Computed values

| formula | space group | case | experiment | functional | remark | result |
|---|---|---|---|---|---|---|
| Nb5Mn4Co | P4/mmm | - | - | DFT-LDA | - | density of states within about 0.2 eV of the Fermi level 0.647 states/eV per atom; spin polarisation near the Fermi level 7.20 %; largest spin moment on one atom 0.926 μB |
| Ti8Co3Ag | P4/mmm, tetragonal | - | - | EAM (force field) | - | volume 16.0 Å³/atom |
| BaPbUCoO6 | P4/nmm | - | - | HSE06 hybrid DFT | doubtful | net moment 0.30 μB/atom |
| lutetium oxybromide (LuOBr) | Pmmn, orthorhombic | - | - | rVV10 | - | mean electron mass 0.33 m_e |
| C32H26N2O4 | P-1 | - | - | vdW-DF3-opt2 | doubtful: the cell isn't fully relaxed | calculated band gap 0.75 eV |
| YAgSe2 | R-3m, rhombohedral | - | - | PBE0 | - | calculated band gap 3.17 eV |
| Mg2La2Sb2O | I4/mmm, tetragonal | - | - | HSE06 hybrid DFT | - | density of states within about 0.2 eV of the Fermi level 0.459 states/eV per atom; shear modulus (Hill average) 44.55 GPa; Young's modulus (Hill average) 111.0 GPa; elastic constant C11 116.2 GPa; elastic constant C12 62.65 GPa; elastic constant C13 37.90 GPa |
| LaAlSe2 | Cm, monoclinic | P = 1.5 GPa | - | SCAN+rVV10 | - | volume 24.2 Å³/atom |
| HfTiSe2Te2 | Cm | - | - | HSE06+D3(BJ) | - | energy of formation -1.14 eV/atom |
| SrCd6Zn4 | P-6m2, hexagonal | - | - | HISS | - | density of states within about 0.4 eV of the Fermi level 0.246 states/eV per atom |
| BaHSeI | P6_3mc, hexagonal | - | - | PBEsol+D3(BJ) | - | hole mass (harmonic mean over directions) 1.825 m_e |
| LaPtAlO6 | P312, trigonal | - | - | MACE-MPA-0 (machine-learned potential) | - | lowest optical phonon at the zone centre (negative if imaginary) 101.2 cm⁻¹ |
| C20Br14N4 | P-1, triclinic | P = 3 GPa | - | HSE06+D3 | - | mean electron mass 1.52 m_e |
| K2VBr6 | Fm-3m | spins alternating (001) planes | - | HSE06 hybrid DFT | - | largest spin moment on one atom 1.083 μB |
| CBrN | I4mm, tetragonal | - | CBrN (Pmmn): highest zone-centre phonon 2190 cm⁻¹ (polycrystal, 78 K, Raman) | SevenNet-0+D3(BJ) (machine-learned potential) | without LO-TO splitting | top optical phonon 2238 cm-1 |
| TiMoS3Se | R3m | - | - | r2SCAN+D3(BJ) | - | lattice constant a 3.282 Å; lattice constant c 36.64 Å; density 4.649 g/cm³; mean distance to the nearest neighbour 2.435 Å |
| PuOs2Ge2 | I4/mmm, tetragonal | - | - | PBEsol+SOC | - | net moment 0.90 μB/atom |
| Ag2Sn | Cmcm, orthorhombic | - | - | r2SCAN+SOC | - | density of states within about 0.2 eV of the Fermi level 0.266 states/eV per atom |
| Rb2GeClBr3 | Immm, orthorhombic | - | - | HSE06 hybrid DFT | - | calculated smallest direct gap 1.724 eV; median energy of the optical transitions 6.071 eV |
| TiVCr2N4 | Pmm2 | at 1.5 GPa | - | GGA-PBEsol | doubtful | calculated band gap 0.00 eV |
| Nb2Se3 | P2_1/m, monoclinic | +3.6% (100) biaxial strain, out-of-plane dimension fixed | - | r2SCAN meta-GGA | - | mean distance to the nearest neighbour 2.592 Å; shortest distance from Se to its first shell of neighbours 2.527 Å; longest distance from Se to its first shell of neighbours 3.193 Å |
| distrontium iridium tetroxide (Sr2IrO4) | P4/mmm, tetragonal | biaxially strained by -3% in the (100) plane | unstrained Sr2IrO4 (single-layer Ruddlesden-Popper, tetragonal, I41/acd): ordered moment 0.29 μB (for Ir, neutron powder diffraction) | r2SCAN meta-GGA | - | largest spin moment on one atom 1.652 μB; energy relative to the unstrained cell 17.93 meV/atom; mean in-plane stress, positive in tension -5.852 GPa |
| C4H6Cl10Si4 | P-1, triclinic | P = 4 GPa | - | PET-OMAD-S+D3(BJ) (machine-learned potential) | without LO-TO splitting | top optical phonon 3020 cm-1 |
| LaPdSb2 | P4/nmm, tetragonal | - | - | HSE12 | - | density of states within about 0.4 eV of the Fermi level 0.437 states/eV per atom |
| In2Ga2Bi2AsSb | C2, monoclinic | - | - | PET-OMat-S (machine-learned potential) | without LO-TO splitting | top optical phonon 203 cm-1 |
| Cs2NaYbI6 | Fm-3m, cubic | - | - | SevenNet-0 (machine-learned potential) | without LO-TO splitting | top optical phonon 114 cm-1 |
| Zr3Ni2Cu | P4/mmm | - | - | vdW-DF-cx | - | density of states within about 0.2 eV of the Fermi level 1.224 states/eV per atom |
| RbCoO2 | P6_3/mmc, hexagonal | - | - | GGA-PBEsol | without LO-TO splitting | top optical phonon 562 cm-1 |
| CS2 | Pna21 | at 1.5 GPa | - | HSE06+D3(BJ) | - | calculated band gap 3.57 eV |
| LaRhSi2 | Cmcm | +1% uniaxial strain along [010] | - | MACE-MPA-0 (machine-learned potential) | - | volume 19.6 Å³/atom |
| Sc3Ir4Zn | R-3m, rhombohedral | - | - | GGA-PBEsol | - | energy of formation -0.79 eV/atom |
| Sn3Si | Imm2 | - | - | SOGGA | - | energy of formation 0.11 eV/atom |